Calculated properties

Pb2ZrTiO6 (space group I4mm), -1% uniaxial strain along [100] by PBE -> unit-cell parameter c 8.887 Å, ρ_calc 7.596 g cm⁻³, average nearest-neighbor distance 2.041 Å, shortest center-to-vertex distance in the Ti coordination polyhedron 1.784 Å, maximum first-shell Ti–neighbour separation r_max 1.984 Å, average transverse strain 1.111 %
CdO (space group F-43m, #216), under biaxial strain of +0.75% in the (001) plane by PBEsol (remark: without LO-TO splitting) -> maximum zone-center phonon frequency (no LO-TO splitting) 339 1/cm; vs lab value: unstrained CdO (rocksalt, Fm-3m): highest zone-centre phonon = 262 cm⁻¹ (infrared measurements)
PbSi2C2Sn (space group Imm2, #44) by PET-OMAD-S (machine-learned potential) (remark: without LO-TO splitting) -> maximum zone-center phonon frequency (no LO-TO splitting) 872 1/cm
Ba3SiO (space group Pm-3m, #221) by PBE (remark: doubtful) -> shear modulus (VRH average) 24.94 GPa, Hill Young's modulus EH 61.75 GPa, elastic constant C11 78.72 GPa, elastic constant C12 19.52 GPa, elastic constant C44 22.25 GPa, ν (Hill average) 0.238